{"formula": "Si: silicon with 3 B and 1 Ga added, and 3 Si removed, structure f10979", "xc": "DFT-r2SCAN", "energy relative to the initial configuration [eV]": -0.85}
{"formula": "fluorite-type AuGa2", "case": "(1 0 0) slab", "xc": "DFT-PBE", "WF [eV]": 4.47}
{"formula": "CaPdAl2", "sg": "Cmcm", "xc": "DFT-r2SCAN", "formation energy per atom [eV atom⁻¹]": -0.70}
{"formula": "Rb2Ti2O5 (rubidium titanium oxide)", "sg": "No. 12", "xc": "DFT-HSE06", "theoretical band gap E_g [eV]": 5.16}
{"formula": "LiHf2Os3Si3 (lithium hafnium osmium silicide)", "sg": "No. 38", "xc": "DFT-r2SCAN", "density [g/cm^3]": 12.68, "cohesive energy [eV atom⁻¹]": 6.52, "DOS at E_F [per eV per atom]": 0.186}
{"formula": "crystal of GaAs with zinc doping of 10^16.4 per cm³, thermally annealed at 400 °C following 600 °C growth at anion share 0.38 under hydrogen at 10^−1 bar", "xc": "VASP (PBEsol with hybrid band edges)", "log10 p (cm^-3)": 16.39, "supersaturation Δμ [eV]": -0.986}
{"formula": "Al2CO", "sg": "No. 26", "experiment": "Al2CO (wurtzite type, P63mc): density = 3.09 g/cm³ (X-ray density, x-ray diffraction)", "xc": "DFT-HSE06", "theoretical smallest direct band-gap energy E_g,dir [eV]": 3.61, "density [g/cm^3]": 3.08, "energy relative to competing phases [meV/atom]": 84}
{"formula": "κ-carbide Co3AlC", "case": "(3 1 0) slab", "xc": "DFT-r2SCAN", "surface energy γ [J/m^2]": 2.33}
{"formula": "TiCoAs", "sg": "Pnma", "xc": "DFT-r2SCAN", "atomic volume [Å3/atom]": 13.3}
{"formula": "BAs, doped with 10^19.2 cm⁻³ Be, grown at 825 °C with anion share 1 and 10^−3.5 bar of hydrogen, annealed at 575 °C", "xc": "HSE06 (33% exact exchange in cubic BN) defect energies in mass action", "log10 p (cm^-3)": 19.20, "supersaturation Δμ [eV]": 0.197}
{"formula": "ScNi4Al8", "sg": "I4/mmm", "xc": "DFT-r2SCAN", "net magnetization [μB per atom]": 0.00}
{"formula": "PbSO3", "sg": "P21/m", "xc": "DFT-HSE06", "theoretical band gap E_g [eV]": 4.51}
{"formula": "Rb3GaO3 (rubidium gallium oxide)", "sg": "No. 12", "case": "substitutional N on the O site", "xc": "the study of a defect (r2SCAN, against HSE06's band edges)", "ΔE_f of the defect at midgap under optimal growth conditions for its formation [eV]": 2.00}
{"formula": "Ra3Pd8 intermetallic", "sg": "No. 115", "xc": "DFT-r2SCAN", "energy relative to competing phases [meV/atom]": 51}
{"formula": "alpha-Al2O3", "sg": "R-3c", "case": "(0001) surface", "xc": "DFT-r2SCAN", "IP [eV]": 6.63}
{"formula": "Chevrel MgMo6S8", "case": "(01-12) slab", "xc": "DFT-r2SCAN", "WF [eV]": 5.40}
{"formula": "SrPbGaF7 (strontium lead gallium fluoride)", "sg": "No. 12", "xc": "DFT-r2SCAN", "net magnetization [μB per atom]": 0.00}
{"formula": "magnesium-doped GaAs with a dopant concentration of 10^20 cm⁻³, grown at 400 °C and anion share 0.65", "xc": "VASP (PBEsol with hybrid band edges)", "log10 p (cm^-3)": 17.71, "acceptor transition level relative to the VBM [eV]": 0.0203, "supersaturation Δμ [eV]": 0.474}
{"formula": "SnGeS3", "sg": "No. 14", "experiment": "volume = 24.47 Å³/atom (diffraction)", "xc": "r2SCAN+rVV10", "atomic volume [Å3/atom]": 24.5}
{"formula": "Al2TeO6", "sg": "Fddd", "xc": "r2SCAN+rVV10", "density [g/cm^3]": 4.85, "energy relative to competing phases [meV/atom]": 88, "cohesive energy [eV atom⁻¹]": 5.38}
{"formula": "LiSe (lithium selenide)", "sg": "No. 225", "xc": "DFT-PBE", "atomic volume [Å3/atom]": 18.3}
{"formula": "TiSeCl", "sg": "P21/m", "xc": "r2SCAN+rVV10", "density [g/cm^3]": 4.10, "energy relative to competing phases [meV/atom]": 42, "cohesive energy [eV atom⁻¹]": 4.59, "DOS at E_F [per eV per atom]": 0.26}
{"formula": "Na2LiYH6 (sodium lithium yttrium hydride)", "sg": "No. 14", "xc": "DFT-r2SCAN", "formation energy per atom [eV atom⁻¹]": -0.31}
{"formula": "MgZn3Se3Te on Ga2In2PAs3 at +0% strain, cation first", "xc": "Our DFT code (PBE)", "remark": "positive if it keeps its carrier in the second material", "valence-band offset ΔE_v [eV]": 0.982, "conduction-band offset ΔE_c [eV]": 0.0931}